Calculated properties

At the revTPSS level, gamma-tungsten oxide (W<sub>18</sub>O<sub>49</sub>) shows a lattice constant a of 14.121 Å, a lattice constant b of 3.803 Å, a lattice constant c of 17.792 Å and a cell angle β of 110.62 degrees. When W18O49 (P2/m) is measured, a = 18.318, b = 3.783, c = 14.028 Å (diffraction structure refinement, on the paper's own axes).
At the BEEF-vdW level, Nb<sub>2</sub>SnC MAX phase shows a lattice constant a of 3.268 Å and a lattice constant c of 13.941 Å. When it is measured, a = 3.241, c = 13.802 Å (211 MAX phase).
According to vdW-DF2, vacancy-ordered double perovskite Cs<sub>2</sub>SnBr<sub>6</sub> (Fm-3m) has a lattice constant a of 11.170 Å. Experiment gives it a = 10.79 Å (J1_1 (K2PtCl6 type), diffraction).
At the vdW-DF-cx level, Ca3Fe2Si3O12 (Ia-3d) shows a lattice constant a of 12.067 Å. Experiment gives it a = 12.02 Å (andradite).